{"compound": "BaY", "space_group": "Cmmm, orthorhombic", "method": "MACE-MPA-0 (machine-learned potential)", "volume [Å³ per atom]": 43.4}
{"compound": "CaGaTaO5", "space_group": "C2/c", "method": "r2SCAN", "volume [Å³ per atom]": 13.0}
{"compound": "Mg5S4Te", "space_group": "I-4m2, tetragonal", "method": "PBEsol", "volume [Å³ per atom]": 24.4}
{"compound": "PbFCl-type BaFBr", "method": "revM06", "volume [Å³ per atom]": 25.7, "experiment": "volume 25.20 Å³/atom (diffraction)"}
{"compound": "Cs2CaI2Cl2", "space_group": "I4/mmm", "method": "PET-MAD-S 1.6 (machine-learned potential)", "volume [Å³ per atom]": 46.5}
{"compound": "Co4PtNi", "space_group": "P6/mmm", "system": "at 6 GPa", "method": "HSE06", "volume [Å³ per atom]": 11.7}
{"compound": "NaLi3Cu4S4", "space_group": "C2/m", "method": "r2SCAN", "volume [Å³ per atom]": 15.5}
{"compound": "CaCuMgSi2", "space_group": "I-4m2, tetragonal", "method": "MS-PBEl", "volume [Å³ per atom]": 18.8}
{"compound": "ScGe2GaSeS4", "space_group": "Cm, monoclinic", "method": "MACE-MPA-0 (machine-learned potential)", "volume [Å³ per atom]": 22.4}
{"compound": "CaO", "space_group": "P63/mmc, hexagonal", "system": "biaxial ε∥ = -0.75%, (0001) plane", "method": "r2SCAN+D4", "volume [Å³ per atom]": 13.5, "experiment": "unstrained CaO (Fm-3m): volume 13.92 Å³/atom (300 K, diffraction)"}
{"compound": "Ag2ZnSnTe4", "space_group": "I-42m", "method": "HSE06", "volume [Å³ per atom]": 32.4}
{"compound": "Sc4PSe3", "space_group": "Pm-3m", "system": "+2% biaxial strain in the (111) plane", "method": "TM", "volume [Å³ per atom]": 20.0}
{"compound": "Mg3N2", "space_group": "R-3c, rhombohedral", "method": "PBEsol", "volume [Å³ per atom]": 12.0}
{"compound": "K3RbF8", "space_group": "Immm, orthorhombic", "method": "r2SCAN+D3(BJ)-ATM", "volume [Å³ per atom]": 16.7}
{"compound": "LaYRu2Ge2Si4", "space_group": "Amm2, orthorhombic", "method": "SevenNet-l3i5 (machine-learned potential)", "volume [Å³ per atom]": 18.5}
{"compound": "YHfPt4Si2", "space_group": "P-6m2, hexagonal", "method": "PBEsol", "volume [Å³ per atom]": 16.9}